Calculated properties

PBEsol gives CuC2N3 (No. 62) (remark: doubtful) an electron effective mass of 0.73 m₀.
EAM (force field) gives MoPt5 (No. 189) (remark: without LO-TO splitting) a highest optical phonon frequency at Γ of 170 1/cm.
r²SCAN predicts that Na6Fe2O5 (No. 8) has a magnetization M of 0.0 μB per atom.
PBEsol+DMFT predicts that Y2Pd2O5 (No. 84) (cell parameters taken from Y2Co2O5) has a calculated bandgap energy of 1.8 eV.
rVV10 gives CSe2 (No. 136) (pressurized to 3 GPa) a mean atomic volume of 24 Å³/atom.
PBEsol gives AgCu2Al (No. 6) (+2.4% [010] uniaxial strain, lateral dimensions fixed) (remark: doubtful) an energy difference ΔE with respect to the unstrained lattice of 4.177 meV per atom.
PBEsol predicts that wolframite-type GaTaO4 (ε_biax = +2% in the (010) plane, all other strains zero) has a calculated minimum direct energy gap of 3.486 eV.
LDA predicts that Sc6C (No. 162) has a DOS near EF (about ±0.2 eV) of 1.670 states/eV per atom.
r²SCAN+D3(BJ) predicts that PtCuF4 (No. 71) (uniaxial strain ∥ [100]: +3%) has a magnetization M of 0.1 μB per atom.
LDA gives VNi7 (No. 225) (under biaxial strain of +2% in the (001) plane) (remark: doubtful) an energy difference ΔE with respect to the unstrained lattice of 6.653 meV per atom and an average in-plane normal stress (+ tensile, − compressive) of 4.961 GPa.
vdW-DF-C09 gives YAlCO (No. 166) (uniaxial strain ∥ [11-20]: -0.8%) a hole effective mass mh* harmonically averaged over directions of 0.416 m₀.
r²SCAN gives HfZr2VN4 (No. 8) (+1.5% [100] uniaxial strain, lateral dimensions fixed) a calculated bandgap energy of 0.0 eV.
r²SCAN gives Cr6PdGa (Pm-3) (remark: doubtful) a crystallographic density Dx of 8.429 g cm⁻³ and an average nearest-neighbor distance of 2.254 Å.
MACE-MPA-0 (machine-learned potential) predicts that BaCaCu4O6 (No. 25) has a bulk modulus B0 of 69 GPa.
M06-SX predicts that Rb2CuBr7 (No. 139) (remark: doubtful) has a hole effective mass mh* harmonically averaged over directions of 0.675 m₀.
r²SCAN+D3(BJ) predicts that C4H6N4O3S2 (No. 2) (pressurized to 3 GPa) has a mean atomic volume of 9 Å³/atom. Experiment gives C4H6N4O3S2 (P-1) at ambient pressure a volume of 10.81 Å³/atom (100 K, diffraction).
PBEsol gives Ru3IrNiAl5 (No. 99) (remark: without LO-TO splitting) a highest optical phonon frequency at Γ of 394 1/cm.
PBEsol gives Na3SeO4F (No. 140) a mean atomic volume of 13 Å³/atom.
AM05 predicts that BaBiSe2F (No. 129) (+1.5% [110] uniaxial strain, lateral dimensions fixed) (remark: doubtful) has a hole effective mass mh* harmonically averaged over directions of 1.862 m₀.
r²SCAN+SOC predicts that Ti3Mo2C2N3 (R3m) (at 5 GPa) has a mean atomic volume of 10 Å³/atom.
HISS predicts that TaPd (No. 129) has a bulk modulus B0 of 233 GPa.
r²SCAN predicts that Ni3In2Te2 (No. 12) has a lattice parameter a of 12.29 Å, a lattice constant b of 3.952 Å, a unit cell dimension c of 6.410 Å, a crystallographic density Dx of 8.081 g cm⁻³, an average nearest-neighbor distance of 2.545 Å and a ∠(a, c) of the conventional cell of 119.2 deg.
OFR2 gives NbW2Pt2Al4 (No. 21) (remark: doubtful: it includes the strain energy of another functional's geometry) an enthalpy of formation of -0.2 eV atom⁻¹.
r²SCAN gives RbTaP2O8 (No. 12) (uniaxial strain ∥ [001]: +1.5%) a mean atomic volume of 16 Å³/atom.